First-principles data

Formula & Space group & Case & expt. & Method & Remark & Result \\
\hline
RbVBr6 & F-43m & on the lattice of CsVBr6 & - & evGW@r²SCAN & - & computed energy band gap 3.65 eV \\
Bi$_{8}$Te$_{3}$ & R$\bar{3}$m, #166 & uniaxial [0001] strain of -1% & - & r²SCAN+D3(BJ) & - & average volume per atom 34.9 A^3/atom \\
Cu$_{2}$CaGeTe$_{4}$ & Fmm2, #42 & - & - & HSE06 & - & computed energy band gap 1.26 eV \\
Ca$_{2}$Co$_{2}$SiN & Immm, #71 & - & - & MACE-MPA-0 (machine-learned potential) & - & average volume per atom 16.3 A^3/atom \\
lithium thallium titanium fluoride LiTlTiF₆ & P312, #149 & - & - & PBEsol & - & average volume per atom 15.7 A^3/atom \\
B2 CdTe & - & - & CdTe (phase not stated): refractive index 2.84 (visible light, region of no absorption) & OFR2 & - & optical reflectivity at a wavelength of 589 nm 53.01 %; 589 nm refractive index 2.088; 589 nm extinction coefficient 2.870; 193 nm refractive index 1.037; 193 nm extinction coefficient 2.298 \\
SrCa$_{3}$Hf$_{4}$Sb$_{8}$ & R$\bar{3}$m, #166 & under 4 GPa & - & SG4 & - & mean density of states in a window of roughly ±0.4 eV centred on E$_{F}$ 0.255 states/eV per atom \\
LaRu$_{2}$FeO$_{6}$ & R3, #146 & - & - & PBEsol & - & mean density of states in a window of roughly ±0.2 eV centred on E$_{F}$ 0.539 states/eV per atom; spin polarisation of the electronic states near the Fermi level 68.36 %; maximum local spin moment 3.603 Bohr magnetons \\
Pt$_{2}$Mg$_{3}$ & P$\bar{3}$m1, #164 & - & - & r²SCAN & - & mean density of states in a window of roughly ±0.2 eV centred on E$_{F}$ 0.367 states/eV per atom; shear modulus (VRH average) 41.14 GPa; E$_{VRH}$ 107.8 GPa; second-order elastic constant C$_{11}$ 145.4 GPa; second-order elastic constant C$_{12}$ 71.46 GPa; second-order elastic constant C$_{13}$ 61.15 GPa \\
Si$_{20}$H$_{46}$N$_{2}$O$_{2}$Zn$_{2}$ & P$\bar{1}$, #2 & - & - & LDA & doubtful & m$_{e}$* 1.47 m_e \\
C7H5NTe5 & P-1 & - & - & mBEEF & doubtful: the cells may differ in a second way, such as a distortion that only some of them made, so their differences needn't come from the stated change & computed E$_{g}$^dir 0.462 eV \\
NbNiAs & P$\bar{6}$2m, #189 & - & - & LDA & - & formation energy per atom -0.57 eV atom⁻¹ \\
WTeO$_{6}$ & P6/mmm, #191 & - & - & r²SCAN & - & ΔE vs. Cmmm order 14.93 meV per atom \\
Rb$_{2}$NaTa$_{3}$O$_{9}$ & P$\bar{3}$m1, #164 & - & - & PBEsol & - & second-order elastic constant C$_{33}$ 332.7 GPa; second-order elastic constant C$_{44}$ 150.2 GPa; Poisson's ratio (Hill) 0.243; longitudinal sound velocity v$_{l}$ (polycrystalline) 6.978 km/s; aggregate shear-wave velocity V$_{S}$ 4.067 km/s; Debye characteristic temperature from elastic data 573.9 K \\
InGaMgO$_{4}$ & R3m, #160 & +1.6% isotropic strain within the (0001) plane & - & revTPSS & - & strain-induced change in total energy 4.362 meV per atom; direction-averaged in-plane stress σ$_{ip}$ (positive for tension) 3.961 GPa \\
MgGa$_{2}$SnN$_{4}$ & Pmm2, #25 & uniaxial [010] strain of -2.4% & - & r²SCAN & - & strain-induced change in total energy 5.400 meV per atom; σ (uniaxial, tension positive) -5.480 GPa \\
Ag$_{7}$Cu & Pmmm, #47 & - & - & GFN1-xTB (tight binding) & - & average volume per atom 18.3 A^3/atom \\
SrMg$_{2}$Cu & Cmcm, #63 & - & - & LDA & doubtful: it includes the strain energy of another functional's geometry & formation energy per atom -0.09 eV atom⁻¹ \\
La$_{4}$CuAg$_{2}$In & R$\bar{3}$m, #166 & - & - & PET-MAD-S 1.6 (machine-learned potential) & - & second-order elastic constant C$_{44}$ 12.68 GPa; Poisson's ratio (Hill) 0.390; longitudinal sound velocity v$_{l}$ (polycrystalline) 3.086 km/s; aggregate shear-wave velocity V$_{S}$ 1.311 km/s; Debye characteristic temperature from elastic data 146.8 K \\
TiIrO$_{3}$ & R$\bar{3}$m, #166 & - & - & r²SCAN & doubtful: it relaxed to a cell whose proportions differ from the given one's by over 8% & average volume per atom 11.6 A^3/atom \\
Ca$_{2}$Al$_{2}$Te$_{5}$ & P$\bar{3}$m1, #164 & -1.6% isotropic strain within the (0001) plane & - & HSE03 & - & computed E$_{g}$^dir 1.013 eV \\
MgBeMn$_{2}$Te$_{4}$ & Cm, #8 & uniaxial [010] strain of +1.5% & - & r²SCAN50 & - & computed energy band gap 4.98 eV \\
CrCo5 & P4/mmm & - & - & r²SCAN & - & magnetization M 1.40 μ_B/atom \\
Fe$_{2}$Co$_{3}$Zn & P$\bar{3}$m1, #164 & - & - & MACE-MPA-0 (machine-learned potential) & - & average volume per atom 11.8 A^3/atom \\
Mg$_{2}$Ir$_{2}$Ga$_{3}$ & C2/m, #12 & +1.2% isotropic strain within the (001) plane & - & PET-OMat-S (machine-learned potential) & - & average volume per atom 17.6 A^3/atom \\
ZrSPo & Pnma, #62 & - & - & PET-MAD-S 1.6+D3(BJ) (machine-learned potential) & - & average volume per atom 28.0 A^3/atom \\
V$_{10}$NbW & C2/m, #12 & ordered variant in C2/m & - & HSEsol & - & mean density of states in a window of roughly ±0.4 eV centred on E$_{F}$ 1.153 states/eV per atom \\
Mg$_{2}$ZnO$_{3}$ & I4/mmm, #139 & -1% isotropic strain within the (100) plane & - & LDA & doubtful & reciprocal of the direction-averaged inverse hole effective mass 0.807 m_e \\
Ba3SrTa2O9 & P63/m & +0.8% biaxial strain in the (0001) plane & unstrained Ba3SrTa2O9 (P63/m): volume 16.35 Å³/atom (diffraction) & SevenNet-l3i5 (machine-learned potential) & - & average volume per atom 17.2 A^3/atom \\
BaAl$_{2}$HfO$_{6}$ & R$\bar{3}$, #148 & - & - & mBEEF & - & computed E$_{g}$^dir 4.607 eV \\
Sr$_{3}$Cu$_{2}$Zn$_{2}$As$_{4}$ & P$\bar{3}$m1, #164 & - & - & r²SCAN & - & unit-cell edge length a 4.240 Å; cell length c 15.83 Å; ρ 5.528 g cm⁻³; average nearest-neighbour interatomic distance 2.685 Å \\
Ag$_{2}$Fe$_{3}$Ge & R$\bar{3}$m, #166 & - & - & PBEsol & not the ground state & average volume per atom 13.7 A^3/atom \\